DFT results

TeAsBr in P3m1 by HSE06+D3 => average volume per atom 28.7 Å³/atom
W4VN5 in P-6m2 by WC => electronic density of states near the Fermi level (within about 0.2 eV) 0.451 states/eV per atom
cubic Y3InN in Pm-3m, lattice parameters set to Sc3InN values by LDA (VWN) => calculated bandgap energy 0.00 eV
B2 FeV, -1% (001) biaxial strain by PBEsol+DMFT => highest long-lived on-site d-electron moment in the paramagnetic (PM) phase 0.918 Bohr magnetons, maximum equal-time d-shell moment 1.924 Bohr magnetons, quasiparticle mass enhancement 2.146
FeNi2Te4 in C2/m, at 10 GPa by PET-OMat-S (machine-learned potential) => average volume per atom 18.3 Å³/atom
monoclinic Cd4SnGeO8 in C2/m, +1.5% (010) biaxial strain by DFT-HSE06 (remark: without LO-TO splitting) => highest Γ-point phonon frequency 636 cm⁻¹
rhombohedral Hf2IrCo3 in R-3m by DFT (LDA) => total magnetic moment per atom 0.41 μB/atom
orthorhombic Sc2S3 in Pnma by vdW-DF3-opt2 => average volume per atom 18.0 Å³/atom
rock-salt PbSe in Fm-3m, -1.2% biaxial strain in the (110) plane by HSE12 => average volume per atom 28.9 Å³/atom; vs experiment: unstrained PbSe (Fm-3m): volume 28.45 Å³/atom (120 K, diffraction)
K2InScS4 in P-3m1 by r²SCAN-L => hole conductivity effective mass (directional harmonic mean) 0.648 m0
Zr2As2TeSe in Imm2 by DFT-r2SCAN => average volume per atom 21.9 Å³/atom
orthorhombic Mn3Ga2Al in Cmmm by DFT (LDA) (remark: doubtful: it includes the strain energy of another functional's geometry) => E_form -0.05 eV per atom
La3YO6 in P3m1 by DFT-HSE06 => E_form -3.53 eV per atom
tetragonal Ga5NAs4 in I-4m2 by r²SCAN+D4+SOC => E_form -0.31 eV per atom
tetragonal CoGa2Se4 in I-42m, -1.5% (001) biaxial strain by DFT-HSE06 => lattice parameter a 5.384 angstrom, c lattice constant 11.51 angstrom, ρ_calc 5.117 g/cm³, mean nearest-neighbor separation 2.423 angstrom, minimum first-shell distance around Se 2.420 angstrom, longest Se–X distance (X = first-shell neighbor) 2.444 angstrom
trigonal RbGaSbH in P3m1 by DFT-PBEsol => frequency of the lowest Γ-point optical mode (negative values denote imaginary frequencies) 72.08 cm⁻¹